rigid-ion Morse (force field) run on GeSi₂O₆ in C222, #21, -1% biaxial strain in the (001) plane finished: energy relative to the unstrained cell = 1.229 meV/atom, mean in-plane stress, positive in tension = -1.328 GPa
HSE06@PBE run on ZnMgSSe in P3m1, #156, at 1.5 GPa finished: theoretical smallest direct gap = 3.107 eV
GFN1-xTB (tight binding) run on rock-salt PbSe in Fm-3m finished: bulk modulus = 97 GPa; vs experiment: bulk modulus 48.5 GPa
PBEsol run on ZrSnSe₄, nanosheet, +0.5% uniaxial strain in its plane, at right angles to a shortest lattice vector finished: work function = 5.83 eV
r2SCAN run on Pt₆GaAl in P4/mmm, #123, at 1.5 GPa finished: density of states within about 0.2 eV of the Fermi level = 0.626 states/eV per atom
r2SCAN run on Mo4GaSe8 in F-43m (remark: doubtful: it includes the strain energy of another functional's geometry) finished: energy of formation = -0.69 eV/atom
PBE+D4 run on P-AuBr (remark: without LO-TO splitting) finished: top optical phonon = 240 cm-1
PBE run on In₂GaAlAs₄ in Cm, #8 finished: energy of formation = -0.32 eV/atom
PW91 run on AuMnC2O6 in R-3, at 10 GPa finished: density of states within about 0.2 eV of the Fermi level = 0.342 states/eV per atom, spin polarisation near the Fermi level = 99.89 %, largest spin moment on one atom = 3.910 μB
PET-MAD-S 1.6 (machine-learned potential) run on Na₈InHg₃Pb₄ in P-6m2, #187 finished: energy of formation = -0.23 eV/atom
PBE0 run on Cd₂Hg₂S₃Se in P3m1, #156 finished: theoretical smallest direct gap = 1.407 eV
r2SCAN run on CoBr₂ in P-3m1, #164, spins ferromagnetic finished: net moment = 1.00 μB/atom
PET-OMat-S (machine-learned potential) run on TaTi₃Si₄ in Pmmm, #47, +1% uniaxial strain along [001] finished: volume = 15.1 Å³/atom
MACE-MPA-0+D3(BJ) (machine-learned potential) run on TiPtS4 in P2/m (remark: without LO-TO splitting) finished: top optical phonon = 322 cm-1
PET-OMat-S (machine-learned potential) run on Y₂InN₃ in I4/mmm, #139 finished: lowest optical phonon at the zone centre (negative if imaginary) = 104.6 cm⁻¹
HSE06 run on NaSbSe₂ in R-3m, #166 finished: theoretical band gap = 1.15 eV; vs experiment: NaSbSe2 (Fm-3m): band gap 1.3 eV (298 K, approximate)
CHGNet 0.3.0 (machine-learned potential) run on Ti₃O in P312, #149, -2% biaxial strain in the (0001) plane finished: volume = 13.5 Å³/atom; vs experiment: unstrained Ti3O (P-31c): volume 13.72 Å³/atom (diffraction)
PBE+D3(BJ) run on Ge₂SiN₄ in Cc, #9 finished: mean electron mass = 0.29 m_e
PBEsol run on Mg₃P₂ in P-3m1, #164 finished: volume = 19.2 Å³/atom; vs experiment: Mg3P2 (Pn-3m): volume 20.75 Å³/atom (diffraction)
r2SCAN run on LuNaSSe in I4₁md, #109, on the lattice of LuAgSSe finished: mean distance to the nearest neighbour = 2.712 Å, mean distance from the Na site to its 5 nearest neighbours = 2.797 Å
PBE run on rock-salt NaBr, +2% uniaxial strain along [001] finished: density = 3.092 g/cm³, mean distance to the nearest neighbour = 3.000 Å, shortest distance from Na to its first shell of neighbours = 3.000 Å, longest distance from Na to its first shell of neighbours = 3.071 Å, mean transverse strain = -0.385 %; vs experiment: unstrained NaBr (Fm-3m): density 3.2 g/cm³ (single crystal, 293 K)
vdW-DF-cx run on Sn₃Ge₅ in Pm, #6, at 1 GPa finished: theoretical band gap = 0.00 eV
PBE+D3(BJ) run on In₄TeSe₂S in P3m1, #156 (remark: doubtful: the gap is so narrow that the bands may be inverted) finished: hole mass (harmonic mean over directions) = 0.188 m_e
MACE-MPA-0 (machine-learned potential) run on rutile SnO₂, started as rutile finished: energy of formation = -1.82 eV/atom; vs experiment: formation enthalpy -577.63 kJ/mol, or -1.9956 eV/atom (tetragonal, 298 K)